We ran PBE on a (11-20)-oriented film of MgAl2Si2 (~8 Å thick, indexed on the ordered crystal's axes) and found that its mean density of states in a window of roughly ±0.2 eV centred on E_F is 0.120 states/eV per atom.
When a Mn(Sc) center (site 3 of 3) in monoclinic YSc3AlN5 (Cm, #8) (sublattice concentration 1/9) is calculated with revTPSS (remark: doubtful: the moment doesn't fit the electron count, so bands are partly filled on this k-mesh), the total magnetization of the cell is 3.756 μB and the maximum site-projected spin moment is 3.393 μB.
When a (110)-oriented surface of sinoite (disilicon dinitride oxide) (18.7 Å thick) is calculated with HSE06@PBE, the calculated VBM–CBM gap is 5.31 eV.
We ran PET-MAD-S 1.6 (machine-learned potential) on an As(Ge) center in tetragonal SrPd2Ge2 (I4/mmm, #139) (sublattice concentration 1/10) and found that its substitution energy E_sub is -0.39 eV.
We ran rev-vdW-DF2 on cubic ordered Sn0.75Ge0.25Se (Pm-3m, #221) and found that its cell volume per atom is 26.1 Å^3/atom.
We ran PBE on cubic niobium(IV) carbide (NbC) (F-43m, #216) and found that its cell volume per atom is 14.1 Å^3/atom. In the lab, NbC (Fm-3m) shows a volume of 11.16 Å³/atom (diffraction).
When a Se(N) center (next to 2 In and 4 Sc) in tetragonal ordered Sc0.5In0.5N (P4/mmm, #123) (sublattice concentration 1/16) is calculated with LDA (remark: doubtful: it includes the strain energy of another functional's geometry), the substitution energy E_sub is 3.03 eV.
We ran PBE on hexagonal MoRuP (P-62m, #189) and found that its ΔE_f is -0.50 eV atom⁻¹.
When a neutral V(Pb) center in orthorhombic lead scandium niobate (Pb2ScNbO6) (Amm2, #38) (30-atom cell, μ_i = μ_i(pure element)) is calculated with PBEsol, the formation energy E_f is 4.09 eV.
We ran PBE on orthorhombic YScInN3 (Imm2, #44) (remark: doubtful) and found that its hole effective mass (harmonic mean over directions) is 0.646 m_e.
We ran LDA on a Sb(W) center (site 1 of 4) in orthorhombic ordered WS1.5Se0.5 (Pmm2, #25) (12.5% Sb-doped) and found that its calculated widest DOS gap near the Fermi level E_F is 0.361 eV and its calculated energy gap between occupied and unoccupied states is 0.000 eV.
We ran rev-vdW-DF2 on a 2D form of monoclinic ZnGeCl6 (C2, #5) (2 ML) and found that its electron affinity is 5.52 eV.
When a Zr(Sc) center (site 2 of 2) in tetragonal ordered Sc0.75Al0.25N (I4/mmm, #139) (sublattice concentration 1/12) is calculated with PBE, the substitution energy E_sub is 0.10 eV.
We ran mBJ on a N(O) center (site 2 of 4) in monoclinic ordered Hf0.5Zr0.5O2 (P2_1, #4) (12.5% N-doped) and found that its total magnetization of the cell is 1 μB and its maximum site-projected spin moment is 0.566 μB.
We ran PBEsol on a neutral N vacancy (next to 3 Si) in Zr3Si3N8 (R3) (28-atom cell, from the pure elements) and found that its formation energy E_f is 4.65 eV.
When the (10-10) surface of LiC6 (P6/mmm) (7.5 Å film) is calculated with PBEsol, the work function φ is 5.54 eV.
When a neutral Li(i) center in α-quartz silicon dioxide (cell size N_atoms = 27) is calculated with PBEsol, the maximum displacement of a host atom from its unrelaxed position is 0.174 angstrom.
We ran PBE+D3(BJ) on a Si(Sb) center (site 3 of 5) in trigonal BiSb5Te6 (P3m1, #156) (sublattice concentration 1/15) and found that its cell length a is 4.280 angstrom, its lattice parameter c is 23.41 angstrom, its mean distance between the dopant and its 6 nearest neighbours is 2.926 angstrom and its volume change per atom is -1.445 %.
We ran PBEsol on a neutral P vacancy in Ga3AlPAs3 (R3m) (32-atom cell) and found that its mean outward displacement of first-shell atoms from the defect site is -0.115 angstrom and its maximum displacement of a host atom from its unrelaxed position is 0.548 angstrom.
We ran PBEsol on the (101) surface of CuO (P42/mmc) (10.1 Å film) and found that its mean nearest-neighbor separation is 1.873 angstrom, its geometric slab thickness excluding atomic radii is 8.601 angstrom and its shortest interatomic contact is 1.823 angstrom.
When monoclinic KSbS2(001) (C2/c, #15) (5.9 Å thick) is calculated with PBE, the ionisation energy is 4.88 eV.
We ran revPBE on trigonal CoPdNi (P3m1, #156) and found that its mean density of states in a window of roughly ±0.2 eV centred on E_F is 1.172 states/eV per atom, its mean Fermi velocity ⟨v_F⟩ is 3.075 10⁵ m/s, its spin polarisation of the electronic states near the Fermi level is -72.83 % and its maximum site-projected spin moment is 1.816 μB.
We ran PBE on FeAlGaF9 (P3m1) (remark: doubtful) and found that its electron effective mass m* is 6.44 m_e.
When tetragonal hafnium dioxide(100) (9.0 Å thick) is calculated with HSE06@PBE, the ionisation energy is 6.25 eV.
When a sheet of ScGeSbTe4 is calculated with PBEsol, the cell length a is 4.140 angstrom and the thickness between the outermost atoms is 10.52 angstrom.
When hexagonal Na3AgC2O6 (P-6m2, #187) is calculated with PBEsol+D3, the ΔE_f is -1.57 eV atom⁻¹.
When orthorhombic Y2InN3 (Pmmm, #47) is calculated with LDA, the electron effective mass m* is 0.13 m_e.
We ran PBEsol on KRb3H4 (Pm-3m) and found that its static dielectric constant is 9.0.
We ran PBE on rhombohedral ordered Al0.75In0.25Sb0.75As0.25 (R3m, #160) (remark: doubtful) and found that its relative permittivity ε_r (electronic contribution, averaged over directions) is 14.37.
We ran r²SCAN on a (001)-oriented surface of orthorhombic titania (TiO2) (Pnma, #62) (4.5 Å thick) and found that its surface energy is 0.85 J/m^2. In experiments on TiO2 (rutile, P42/mnm), the mean surface energy is 2.2 J/m² (anhydrous surface).
When an O(N) center in trigonal AlMo3C2N2 (P-3m1, #164) (25% O-doped) is calculated with r²SCAN, the mean density of states in a window of roughly ±0.4 eV centred on E_F is 0.247 states/eV per atom.
We ran PBE on the (010) surface of H-LaBO3 (P21/m) (7.7 Å film) and found that its surface energy is 1.00 J/m^2.